First-principles data

orthorhombic GaNi$_{2}$Zr$_{2}$ in Cmmm, no. 65 by SevenNet-l3i5 (machine-learned potential) (remark: without LO-TO splitting) -> ω$_{max}$(Γ) 238 cm-1
tetragonal Mg$_{2}$SSe in P$\bar{4}$m2, no. 115, (100) plane strained biaxially by +1% by r2SCAN meta-GGA -> strain energy 1.372 meV atom⁻¹, avg. in-plane stress (+ = tension) 0.935 GPa
orthorhombic CuZr$_{2}$P in Amm2, no. 38 by r²SCAN+rVV10 -> computed energy band gap 0.0 eV
orthorhombic SiO$_{2}$ in Ibam, no. 72 by HSE06 hybrid DFT -> computed energy band gap 7.6 eV [experiment: SiO2 (amorphous, fused silica): band gap = 9.0 eV (298 K)]
ZrRhNiGa in F-43m by r²SCAN+rVV10 -> computed energy band gap 0.0 eV
rhombohedral Zn$_{2}$Mg$_{3}$S$_{3}$Se$_{2}$ in R3m, no. 160 by r2SCAN meta-GGA -> ΔH$_{f}$ -1.3 eV/atom
rhombohedral CdSiS$_{3}$ in R$\bar{3}$, no. 148 by MACE-MPA-0 (machine-learned potential) -> average volume per atom 19 Å³/atom
L12 Co$_{3}$V by SevenNet-0 (machine-learned potential) -> average volume per atom 11 Å³/atom [experiment: Co3V (P6/mmm): volume = 11.21 Å³/atom (diffraction)]
MgYAlPb2 in P3m1 by PET-OMat-S (machine-learned potential) -> incompressibility 47 GPa
cubic Sn$_{6}$SiO$_{8}$ in F$\bar{4}$3m, no. 216, external pressure of 7.5 GPa by HSE06 hybrid DFT -> computed direct gap E$_{g}$,dir 1.833 eV
tetragonal TaYGe in P4/nmm, no. 129 by PET-OMat-S (machine-learned potential) (remark: without LO-TO splitting) -> ω$_{max}$(Γ) 198 cm-1
tetragonal CdAu$_{3}$Y$_{4}$ in P4/mmm, no. 123 by r²SCAN+SOC -> ΔH$_{f}$ -0.8 eV/atom